r2SCAN+rVV10 gives Cu2MnTe2 (space group #115) a volume of 23.0 A^3/atom.
r2SCAN meta-GGA predicts that KScF4 (space group Amm2) has a volume of 17.3 A^3/atom. In experiments on KScF4 (C2/m), the volume is 16.71 Å³/atom (293 K, diffraction).
r2SCAN meta-GGA gives KMn4AsSe3 (space group Pm) a volume of 27.7 A^3/atom.
r2SCAN+rVV10 predicts that Ni2Ta6C3S6 (space group #166) has a volume of 14.4 A^3/atom.
r2SCAN meta-GGA gives ThPt2Ge2 (space group #14) (spin-unpolarized) a volume of 19.1 A^3/atom.
r2SCAN+rVV10 gives LiH5TeO6 (space group #1) (spin-unpolarized) a volume of 8.7 A^3/atom.
HSEsol predicts that Rb2Pt3Se4 (space group C2/m) has a volume of 29.4 A^3/atom.
r2SCAN meta-GGA gives BaTiF6 (space group #132) a volume of 15.8 A^3/atom.
r2SCAN+rVV10 predicts that Li3Ba2Sb4 (space group Ibam) has a volume of 29.2 A^3/atom.
r2SCAN+U predicts that Sr4Mn2O7 (space group #38) has a volume of 14.8 A^3/atom.
r2SCAN meta-GGA gives KCoN (space group Pnma) a volume of 23.0 A^3/atom.
r2SCAN+rVV10 predicts that SrNiN (space group #62) has a volume of 17.6 A^3/atom.
r2SCAN meta-GGA predicts that Cs2Li2PbO4 (space group #2) has a volume of 19.7 A^3/atom.
r2SCAN+U gives RuVO5 (space group #63) a volume of 15.3 A^3/atom.
r2SCAN meta-GGA predicts that Th(AsO4)Cl (space group #63) has a volume of 17.4 A^3/atom.
r2SCAN+D3 predicts that (BrCl)(ICl) (space group #39) has a volume of 31.6 A^3/atom.
r2SCAN meta-GGA predicts that BeAs2O6 (space group I-42m) has a volume of 17.1 A^3/atom.
DFT (PBE) predicts that LuAsO3 (space group #148) has a volume of 19.0 A^3/atom.
DFT (PBE) predicts that Na2HgSnS4 (space group #31) has a volume of 28.1 A^3/atom.
r2SCAN meta-GGA gives Cs2Cr3SnO12 (space group #155) a volume of 16.8 A^3/atom.
r2SCAN meta-GGA gives Na2O (space group #189) a volume of 12.7 A^3/atom. Experimentally, Na2O (Fm-3m) has a volume of 14.25 Å³/atom (diffraction).
r2SCAN meta-GGA predicts that Hf3Co4Cu2Al3 (space group #164) has a volume of 14.1 A^3/atom.
r2SCAN+rVV10 gives Cu3NbS4 (space group Fmm2) a volume of 19.4 A^3/atom. Experiment gives Cu3NbS4 (P-43m) a volume of 20.80 Å³/atom (294 K, diffraction).
DFT (PBE) gives NaCrSe2 (space group #166) a volume of 21.1 A^3/atom. In experiments on it, the volume is 20.50 Å³/atom (300 K, diffraction).